Computed values

TaMo in Pm-3m, on the lattice of WMo by DFT (PBE) => calculated band gap 0.0 eV
cubic K$_{3}$Bi by r2SCAN meta-GGA => crystallographic density D$_{x}$ 3.398 g/cm3, average nearest-neighbor distance ⟨d$_{NN}$⟩ 3.727 Å, unit-cell edge length a 8.607 Å, mean distance between the bismuth site and the 8 closest atoms 3.727 Å; vs observed: a = 8.805 Å (HT, BiF3 type, phase stable above 673 K); K3Bi (hexagonal, P63/mmc): density 2.98 g/cm³ (calculated (X-ray) density)
Li$_{2}$SiN$_{2}$ in I4/mmm by HSE06 hybrid DFT => calculated band gap 1.8 eV
Na$_{2}$PdH$_{2}$ in I4/mmm by r2SCAN meta-GGA => calculated band gap 0.0 eV
YAlN$_{2}$ in P3m1 by DFT (PBEsol) (remark: without LO-TO splitting) => highest phonon wavenumber at q = 0 (without LO–TO splitting) 705 1/cm
cubic HgF$_{2}$, ε = -2.4% along [111], all other strain components zero by r2SCAN meta-GGA => average nearest-neighbor distance ⟨d$_{NN}$⟩ 2.359 Å, shortest F nearest-neighbour distance 2.359 Å, d$_{max}$ from F to its first coordination shell 2.399 Å
B11 ZrAg in P4/nmm, +2.4% [110] uniaxial strain by DFT-LDA => average volume per atom 19 Å³ per atom; vs observed: unstrained ZrAg (P4/nmm): volume 19.85 Å³/atom (diffraction)
CaZn$_{2}$P$_{2}$ in P$\bar{3}$m1, -2% [0001] uniaxial strain by RPBE+D3 => calculated direct band gap 1.020 eV